DFT results

CdZn5Se6 [P-4m2] by GW (G0W0 from PBEsol) => calculated band gap 2.0 eV [experiment: CdZn5Se6 (alloy, F-43m): band gap 2.43 eV (295 K, free-exciton photoluminescence)]
CuNiSn4 [P4/mmm] by SevenNet-0 (machine-learned potential) => elastic constant C44 9.81 GPa, Poisson's ratio (Hill average) 0.400, longitudinal speed of sound in a polycrystal 3.277 km/s, transverse speed of sound in a polycrystal 1.339 km/s, elastic Debye temperature 161.1 K
Zn5S3Te2 [C2] by PET-OMat-S (machine-learned potential) => lowest optical phonon at the zone centre (negative if imaginary) 68.56 cm⁻¹
Hf2S3Se [C2/m] by r²SCAN+D3(BJ) => volume 24 Å³ per atom
Cu2InGaSe2S2 [Fmm2], uniaxially strained by -0.75% along [010] by r²SCAN => lowest optical phonon at the zone centre (negative if imaginary) 61.74 cm⁻¹
MgRh2Al [Fm-3m] by r²SCAN (remark: without LO-TO splitting) => top optical phonon 346 cm⁻¹
WMo2 [P-1], -3% (010) biaxial strain by r²SCAN => longest distance from Mo to its first shell of neighbours 2.803 Å, strain normal to the (010) plane 2.860 %
InBr [Cmcm] by GGA-PBEsol => volume 30 Å³ per atom [experiment: volume 32.67 Å³/atom (diffraction)]